First-principles data

## Ba2La2Cu2Se3S3 (Pm), 1 + 1 superlattice
PET-MAD-S 1.6 (machine-learned potential) results
average volume per atom: 27.9 Å3/atom

## Ba2Ga6SiGe (Aem2), 2 + 2 superlattice
PET-MAD-S 1.6 (machine-learned potential) results
average volume per atom: 22.2 Å3/atom

## CsKBa₂Sb₂ (#164), 1/1 superlattice
r2SCAN results
average volume per atom: 40.9 Å3/atom

## TiRhNi₄ (#216)
r²SCAN+rVV10 results
average volume per atom: 11.7 Å3/atom

## ZrVPt₄Ga₂ (#164), 2/2 superlattice
PBEsol results
average volume per atom: 16.1 Å3/atom

## GeSeS (#7), 1/1 superlattice
MACE-MPA-0+D3(BJ) (machine-learned potential) results
average volume per atom: 26.0 Å3/atom

## CoNi3Ge2 (P4mm)
r2SCAN results
average volume per atom: 11.9 Å3/atom

## Ta₆AgAu (#123), 1/1 superlattice
PBEsol results
average volume per atom: 17.4 Å3/atom

## MgCdGe₂P₄ (#160), 2/2 superlattice
PET-MAD-S 1.6 (machine-learned potential) results
average volume per atom: 22.9 Å3/atom

## Mo3MnInSnC2 (P3m1), 1 + 1 superlattice
PBEsol results
average volume per atom: 13.8 Å3/atom

## Ta₅Cu (#123)
PET-OMAD-S (machine-learned potential) results
average volume per atom: 16.7 Å3/atom

## Y₂MoO₂ (#139)
r2SCAN results
average volume per atom: 18.9 Å3/atom

## Hf₂ZrScNb₄ (#35), 1/1 superlattice
vdW-DF2 results
average volume per atom: 21.5 Å3/atom

## ordered Hf₀.₅Ti₀.₅Nb₂ (#12), 2/2 superlattice
PET-OMat-S (machine-learned potential) results
remark: doubtful: this method may have relaxed the cell to another structure than the given one
average volume per atom: 18.8 Å3/atom

## AuIn₂Sn₂Sb (#10), 1/1 superlattice
r2SCAN results
average volume per atom: 27.8 Å3/atom

## BaMgPb (#62)
r2SCAN results
average volume per atom: 33.4 Å3/atom

## fluorite-type tin dioxide (#225)
HSE06 results
average volume per atom: 10.7 Å3/atom
measured: SnO2 (P42/mnm): volume 11.91 Å³/atom (diffraction)

## Au₆CuPdIn₂ (#156), 2/2 superlattice
r2SCAN results
average volume per atom: 19.6 Å3/atom

## InSn (#187), 3/3 superlattice
r2SCAN results
average volume per atom: 26.8 Å3/atom

## molybdenum diarsenide (MoAs₂) (#36)
r2SCAN results
average volume per atom: 17.1 Å3/atom
measured: MoAs2 (C2): volume 16.77 Å³/atom (diffraction)

## PbSnTe₂ (#160)
MS-B86bl results
average volume per atom: 34.5 Å3/atom

## ScRuGa (#74)
SevenNet-l3i5 (machine-learned potential) results
average volume per atom: 16.8 Å3/atom

## Fe₃AlSi₂ (#123)
PBEsol results
average volume per atom: 10.7 Å3/atom

## Fr₂ZnCdAs₂ (#187), 2/2 superlattice
HSE06 results
average volume per atom: 34.6 Å3/atom

## IrAl₂ (#225)
PBEsol results
average volume per atom: 16.7 Å3/atom

## InHSe (#2)
LDA results
remark: doubtful: it relaxed to a cell whose proportions differ from the given one's by over 8%
average volume per atom: 22.3 Å3/atom

## Nb2S3 (P21/m)
PBEsol results
average volume per atom: 17.3 Å3/atom

## Pt2InGaSi2 (P-4m2), 1 + 1 superlattice
r2SCAN results
average volume per atom: 17.7 Å3/atom

## MoWB (P4/nbm), 2 + 2 superlattice
HSE06 results
average volume per atom: 12.1 Å3/atom

## Ti₂Rh (#139)
PET-MAD-S 1.6 (machine-learned potential) results
average volume per atom: 15.2 Å3/atom

## ordered Zr₀.₅Ti₀.₅Si₂ (#12), 2/2 superlattice
PET-OMat-S (machine-learned potential) results
average volume per atom: 15.7 Å3/atom

## Mg₄S₂SeTe (#115)
HSE06 results
average volume per atom: 26.0 Å3/atom